Computed values

rVV10 run on S (P3221), +0.75% uniaxial strain along [0001] (remark: doubtful: it relaxed to a cell whose proportions differ from the given one's by over 8%; without LO-TO splitting) finished: highest-frequency Γ mode without LO–TO splitting = 470 cm-1 [experiment: unstrained S (Fddd): highest zone-centre phonon 476.8 cm⁻¹ (vibrational spectroscopy below 20 K)]
DFT-PBEsol run on Ta4TiW5 (P4/mmm) (remark: without LO-TO splitting) finished: highest-frequency Γ mode without LO–TO splitting = 278 cm-1
DFT-PBEsol run on Ir2AgAuSn8 (I4/mmm) (remark: without LO-TO splitting) finished: highest-frequency Γ mode without LO–TO splitting = 170 cm-1
DFT (LDA) run on Ca4BiTe2Br (I4/mmm) (remark: without LO-TO splitting) finished: highest-frequency Γ mode without LO–TO splitting = 190 cm-1
SevenNet-l3i5 (machine-learned potential) run on HfMoSi2C4 (P3m1), biaxially strained by +2% in the (0001) plane, cell otherwise fixed (remark: without LO-TO splitting) finished: highest-frequency Γ mode without LO–TO splitting = 865 cm-1
PET-OMat-S (machine-learned potential) run on Ga5PSb4 (R3m), in the unit cell of In5PSb4 (remark: without LO-TO splitting) finished: highest-frequency Γ mode without LO–TO splitting = 262 cm-1
DFT-r2SCAN run on AuAlS2 (I-42d) (remark: without LO-TO splitting) finished: highest-frequency Γ mode without LO–TO splitting = 445 cm-1
DFT-PBEsol run on FeNi3 (I4/mmm) (remark: without LO-TO splitting) finished: highest-frequency Γ mode without LO–TO splitting = 282 cm-1
DFT-r2SCAN run on Ni3PdC (Pm-3m) (remark: doubtful; without LO-TO splitting) finished: highest-frequency Γ mode without LO–TO splitting = 446 cm-1
MACE-MPA-0 (machine-learned potential) run on In4Bi (P-3m1) (remark: without LO-TO splitting) finished: highest-frequency Γ mode without LO–TO splitting = 89 cm-1
r2SCAN+D3(BJ) run on TiNbSe4 (P2/m) (remark: without LO-TO splitting) finished: highest-frequency Γ mode without LO–TO splitting = 315 cm-1
DFT (LDA) run on Mg3N2 (P63/mmc), -2.25% isotropic strain within the (0001) plane (remark: without LO-TO splitting) finished: highest-frequency Γ mode without LO–TO splitting = 727 cm-1
MACE-MPA-0 (machine-learned potential) run on TiNiCuAl (F-43m) (remark: without LO-TO splitting) finished: highest-frequency Γ mode without LO–TO splitting = 283 cm-1
DFT-r2SCAN run on CdZnSSe (Pmm2) (remark: without LO-TO splitting) finished: highest-frequency Γ mode without LO–TO splitting = 269 cm-1
MACE-MPA-0 (machine-learned potential) run on NaCdClBr2 (P21/m) (remark: without LO-TO splitting) finished: highest-frequency Γ mode without LO–TO splitting = 217 cm-1
DFT-PBEsol run on Ba3Lu2O7 (I4/mmm), -1% biaxial strain in the (110) plane (remark: without LO-TO splitting) finished: highest-frequency Γ mode without LO–TO splitting = 565 cm-1